Computed values

| formula | space group | experimental value | method | remark | volume [Å³/atom] |
|---|---|---|---|---|---|
| silicon tetraiodide (SiI₄) | Pa3̄, No. 205 | volume 42.98 Å³/atom (diffraction) | rev-vdW-DF2 | - | 41.2 |
| monoclinic molybdenum dioxide | P2₁/c, No. 14 | volume 10.96 Å³/atom (diffraction) | BLYP | - | 11.5 |
| B4C | Cm | - | PBE0 | - | 7.2 |
| Ba₃Gd₂P₄S₁₆ | Pbcn, No. 60 | volume 24.87 Å³/atom (293 K, diffraction) | optB88-vdW | - | 25.1 |
| ZrSeS | P3m1, No. 156 | - | PBEsol | - | 23.5 |
| potassium peroxide (K₂O₂) | Cmce, No. 64 | volume 19.10 Å³/atom (diffraction) | optB88-vdW | - | 18.8 |
| rhombohedral cesium germanium iodide | - | volume 42.79 Å³/atom (293 K, diffraction) | r2SCAN | - | 44.7 |
| cubic aluminum phosphide | - | - | rev-vdW-DF2 | - | 20.7 |
| L10 TiRh | - | volume 14.60 Å³/atom (diffraction) | OFR2 | - | 14.5 |
| iron aluminate (FeAl₂O₄) | Fd3̄m, No. 227 | volume 9.69 Å³/atom (diffraction) | BEEF-vdW | - | 10.0 |
| rock-salt vanadium nitride | Fm3̄m, No. 225 | volume 8.77 Å³/atom (diffraction) | vdW-DF-cx | - | 8.5 |
| LuAu2 | I4/mmm | - | revPBE | - | 20.8 |
| hexagonal lanthanum oxysulfide | - | volume 19.70 Å³/atom (diffraction) | LDA | - | 18.8 |
| rock-salt cobalt(II) oxide | - | volume 9.71 Å³/atom (diffraction) | PBE | - | 9.2 |
| Heusler Co₂TiGa | - | volume 12.50 Å³/atom (diffraction) | HSEsol | - | 12.2 |
| AlB2-type MnB2 | P6/mmm | volume 7.92 Å³/atom (diffraction) | r2SCAN | - | 7.9 |
| beta-beryllium iodide | - | volume 33.01 Å³/atom (diffraction) | PBE0 | it relaxed far from the starting structure | 37.6 |
| BaTiSi₃O₉ | P6̄c2, No. 188 | volume 13.31 Å³/atom (diffraction) | RPBE | - | 14.2 |
| rock-salt lithium fluoride | - | volume 8.17 Å³/atom (diffraction) | AM05 | - | 8.2 |
| L12-ordered Mn₃Ir | - | - | r2SCAN0 | - | 15.1 |
| YbPO4 | I41/amd | volume 11.52 Å³/atom (diffraction) | rVV10 | - | 12.1 |
| chalcopyrite silver aluminum selenide | - | volume 23.83 Å³/atom (diffraction) | LDA | - | 23.3 |
| tetragonal Na3PS4 | P-421c | volume 21.44 Å³/atom (300 K, diffraction) | r2SCAN | - | 21.3 |
| cubic cobalt diselenide | - | volume 16.76 Å³/atom (diffraction) | rVV10 | - | 17.6 |